Calculated properties

Al1 In1 O6 Ti1 Zn1 in R3, rhombohedral / evGW@r2SCAN / computed energy band gap: 6.0 eV
Au3 Hg1 Mg2 Y2 in I4mm, tetragonal / HSE12s / computed energy band gap: 0.0 eV
At8 Be3 Zn1 in C2, monoclinic / HSE06+D3 / computed energy band gap: 3.6 eV
Cs1 La2 Na1 Te4 in P2/m, monoclinic / HSE06 hybrid DFT / computed energy band gap: 2.2 eV
cubic barium zirconate, uniaxial strain ∥ [001]: -1% / GW (G0W0@HSE06) / computed energy band gap: 5.2 eV; vs lab value: unstrained BaZrO3 (perovskite, Pm-3m): band gap = 5.0 eV (powder, optical spectroscopy)
Cd3Hg2Se4Te in Cm / HSE06 hybrid DFT / computed energy band gap: 0.6 eV
Ba3 O9 Y4 in R3, rhombohedral / AM05 / computed energy band gap: 3.6 eV; vs lab value: band gap = 5.59 eV (powder, diffuse reflectance)
Li5AgCu4 in Cmmm, -2.25% uniaxial strain along [100], other dimensions held / HSE12 / computed energy band gap: 0.0 eV
Be1 Ge1 N2 in I-42d, tetragonal, under biaxial strain of +2.4% in the (001) plane / HSE06 hybrid DFT / computed energy band gap: 4.2 eV; vs lab value: unstrained Be1 Ge1 N2 (Pmc21): band gap = 4.9 eV (powder, diffuse reflectance)
SrBi2ZrO6 in R3, at 4 GPa / HSE06 hybrid DFT / computed energy band gap: 4.2 eV
Mo3Ir in Pm-3n, +2% uniaxial strain along [111] / HSE12 / computed energy band gap: 0.0 eV; vs lab value: unstrained Mo3Ir (Pm-3n): band gap = 0 eV (a metal, no gap)
BaSr3SbBr5 in Imm2, -0.8% biaxial strain in the (010) plane / DSH / computed energy band gap: 2.9 eV
C4 Ta1 Ti2 V1 in P2/m, monoclinic / N12-SX / computed energy band gap: 0.0 eV
Cu3 K1 P2 Rb2 in R-3m, rhombohedral / WC / computed energy band gap: 1.3 eV
Br4 Na1 Tl3 in Cmmm, orthorhombic / DFT-LDA / computed energy band gap: 1.5 eV
LuNbO4 in P2/c / HSE06 hybrid DFT / computed energy band gap: 5.0 eV
Ba1 Na2 Y1 in P4/mmm, tetragonal / rMS-RPBEl / computed energy band gap: 0.0 eV
Sr2ZnO2ClBr in I4mm / PBEsol+U / computed energy band gap: 2.2 eV
Ga1 In2 N3 in P-3m1, trigonal, uniaxial strain ∥ [0001]: -1.5% / HSE06 hybrid DFT / computed energy band gap: 1.5 eV
Al7P3As3Sb in R3m / HISS+SOC / computed energy band gap: 0.8 eV
barium hafnium sulfide in C2/m, monoclinic / r2SCAN meta-GGA / computed energy band gap: 0.8 eV
Al1 Ga1 N2 in R-3m, rhombohedral / HSE06 hybrid DFT / computed energy band gap: 3.4 eV
Ge1 Se4 Sn3 in Pm, monoclinic / SCAN+rVV10 / computed energy band gap: 0.7 eV
As1 La6 P3 Se2 in C2, monoclinic, +2.4% biaxial (100) strain at constant perpendicular cell length / HSE06 hybrid DFT / computed energy band gap: 0.0 eV